DFT results

At the r2SCAN+rVV10 level, trigonal V$_{8}$O$_{7}$Cl$_{2}$ [P$\bar{3}$m1] shows a largest atom-resolved magnetic moment of 2.09 μB, a μ$_{0M}$ of 0.00 T and an energy of the lowest non-ferromagnetic order relative to the ferromagnetic state of -443 meV per magnetic atom.

According to hybrid DFT (HSE06), orthorhombic Zn$_{2}$NCl [Pna2$_{1}$] has a calculated minimum vertical gap between the valence and conduction bands of 3.61 eV. In the lab, it shows a band gap of 3.21 eV.

According to DFT (r2SCAN), tetragonal AuTl$_{2}$ [I4/mcm] has a B$_{0}$ of 46 GPa.

At the DFT (r2SCAN) level, cubic EuTaN$_{2}$ [Fd$\bar{3}$m] shows a largest atom-resolved magnetic moment of 6.45 μB, a μ$_{0M}$ of 1.53 T, an absolute spin polarisation at the Fermi level of 34 % and an energy of the lowest non-ferromagnetic order relative to the ferromagnetic state of 0.0 meV per magnetic atom.